{"formula": "orthorhombic magnesium germanium nitride", "case": "Co incorporated on the Ge sublattice, 12.5% Co", "xc": "r²SCAN0", "remark": "doubtful: the run may have ended in a false, metastable or unconverged electronic or spin state", "calculated largest gap near EF [eV]": 1.810, "calculated HOMO-LUMO gap [eV]": 1.688, "net magnetic moment of the simulation cell (spin only) [Bohr magnetons]": 3, "maximum local spin moment [Bohr magnetons]": 2.654, "observed": "MgGeN2 (Pna21): band gap 4.28 eV (film, optical transmittance)"}
{"formula": "Pb₃Sn₃SSe₅", "sg": "P3m1, trigonal", "xc": "HSE06", "calculated largest gap near EF [eV]": 0.427, "calculated HOMO-LUMO gap [eV]": 0.427}
{"formula": "K2NaTlI4", "sg": "P2/m", "case": "neutral O interstitial, 32-atom cell", "xc": "HSE06", "calculated largest gap near EF [eV]": 3.333, "calculated HOMO-LUMO gap [eV]": 3.333}
{"formula": "Pb3SnSSe3", "sg": "Pmm2", "xc": "HSE06", "calculated largest gap near EF [eV]": 0.392, "calculated HOMO-LUMO gap [eV]": 0.392}
{"formula": "KAcCl₄", "sg": "P4/mmm, tetragonal", "case": "neutral H interstitial, 24-atom cell", "xc": "r2SCAN", "calculated largest gap near EF [eV]": 3.443, "calculated HOMO-LUMO gap [eV]": 3.443}
{"formula": "Cd₃SeTe₂", "sg": "P2, monoclinic", "case": "neutral Te vacancy (site 3 of 3), 24-atom cell", "xc": "PBEsol", "remark": "doubtful: it relaxed to a cell whose proportions differ from the given one's by over 8%", "calculated largest gap near EF [eV]": 1.013, "calculated HOMO-LUMO gap [eV]": 1.013}
{"formula": "GaSe", "sg": "P-6m2", "case": "Li substituting for Se (site 1 of 2), 1 in 16", "xc": "DSH", "calculated largest gap near EF [eV]": 0.447, "calculated HOMO-LUMO gap [eV]": 0.000, "observed": "undoped GaSe (layered bulk, P-6m2): band gap 2.1 eV (photoluminescence)"}
{"formula": "In2Al6As7Sb", "sg": "P3m1", "xc": "HSE06", "calculated largest gap near EF [eV]": 0.284, "calculated HOMO-LUMO gap [eV]": 0.284}
{"formula": "zinc telluride (ZnTe)", "sg": "P6₄22, hexagonal", "xc": "MS1", "calculated largest gap near EF [eV]": 0.615, "calculated HOMO-LUMO gap [eV]": 0.615, "observed": "ZnTe (F-43m): band gap 2.28 eV (298 K)"}
{"formula": "scheelite-type zirconium(IV) silicate", "case": "Cd incorporated on the Si sublattice, 1 in 8", "xc": "HSE06", "calculated largest gap near EF [eV]": 4.627, "calculated HOMO-LUMO gap [eV]": 0.000, "net magnetic moment of the simulation cell (spin only) [Bohr magnetons]": 2, "maximum local spin moment [Bohr magnetons]": 0.257, "observed": "undoped ZrSiO4 (I41/amd): band gap 7.1 eV (estimate from synchrotron-excited luminescence spectra)"}
{"formula": "Ba₄SrTe₅", "sg": "R-3m, rhombohedral", "case": "Se incorporated on the Te sublattice (site 2 of 3), 1 in 20", "xc": "PBEsol", "calculated largest gap near EF [eV]": 1.454, "calculated HOMO-LUMO gap [eV]": 1.454}
{"formula": "InGa₃P₂Sb₂", "sg": "P-4m2, tetragonal", "xc": "HSE06", "calculated largest gap near EF [eV]": 0.766, "calculated HOMO-LUMO gap [eV]": 0.766}
{"formula": "wurtzite-stannite Cu₂HgSiSe₄", "case": "Bi incorporated on the Cu sublattice, 1 in 8", "xc": "r²SCAN+D3(BJ)", "calculated largest gap near EF [eV]": 0.424, "calculated HOMO-LUMO gap [eV]": 0.022}
{"formula": "ScInGa2N4", "sg": "C2/m", "case": "neutral Ga-on-Sc antisite, 32-atom cell", "xc": "r2SCAN", "calculated largest gap near EF [eV]": 1.936, "calculated HOMO-LUMO gap [eV]": 1.936}
{"formula": "ZnGeO3", "sg": "Pnma", "case": "Ru substituting for Ge, 1 in 8", "xc": "HSE06", "calculated largest gap near EF [eV]": 2.119, "calculated HOMO-LUMO gap [eV]": 2.119, "net magnetic moment of the simulation cell (spin only) [Bohr magnetons]": 2}
{"formula": "CdHg₃Zn₃Te₇", "sg": "R3m, rhombohedral", "xc": "HISS", "calculated largest gap near EF [eV]": 1.021, "calculated HOMO-LUMO gap [eV]": 1.021}
{"formula": "GaAl₃P₂As₂", "sg": "R3m, rhombohedral", "case": "neutral F interstitial, 32-atom cell", "xc": "PBEsol", "calculated largest gap near EF [eV]": 1.338, "calculated HOMO-LUMO gap [eV]": 0.000}
{"formula": "K₃LiIrO₄", "sg": "C2/c, monoclinic", "xc": "HSE06", "calculated largest gap near EF [eV]": 2.254, "calculated HOMO-LUMO gap [eV]": 2.254, "maximum local spin moment [Bohr magnetons]": 1.448}
{"formula": "Sr₂AlGeAs", "sg": "P-1, triclinic", "case": "neutral Sr vacancy (8-fold site), 30-atom cell", "xc": "HSE06", "calculated largest gap near EF [eV]": 0.864, "calculated HOMO-LUMO gap [eV]": 0.864}
{"formula": "Zn₅SSe₂Te₂", "sg": "I-4m2, tetragonal", "xc": "HSE06", "calculated largest gap near EF [eV]": 2.057, "calculated HOMO-LUMO gap [eV]": 2.057}
{"formula": "Ba3Ti2MnO9", "sg": "P-3m1", "case": "neutral Ti-on-Ba antisite (site 1 of 2), 45-atom cell", "xc": "vdW-DF2", "remark": "doubtful: the moment doesn't fit the electron count, so bands are partly filled on this k-mesh", "calculated largest gap near EF [eV]": 1.136, "calculated HOMO-LUMO gap [eV]": 0.000}
{"formula": "potassium hexafluoroiridate(IV) (K₂IrF₆)", "sg": "P-3m1, trigonal", "xc": "r²SCAN0", "remark": "doubtful", "calculated largest gap near EF [eV]": 3.249}
{"formula": "palmierite-type strontium orthovanadate", "case": "Sn incorporated on the vanadium sublattice, 25% Sn", "xc": "HSE06", "calculated largest gap near EF [eV]": 3.809, "net magnetic moment of the simulation cell (spin only) [Bohr magnetons]": 1, "observed": "undoped Sr3V2O8 (R-3m): band gap 3.75 eV (powder, UV-vis diffuse reflectance)"}
{"formula": "Ga₅AlN₆", "sg": "Pm, monoclinic", "case": "neutral N vacancy (site 6 of 6), 24-atom cell", "xc": "HSE06", "calculated largest gap near EF [eV]": 2.159, "calculated HOMO-LUMO gap [eV]": 0.000}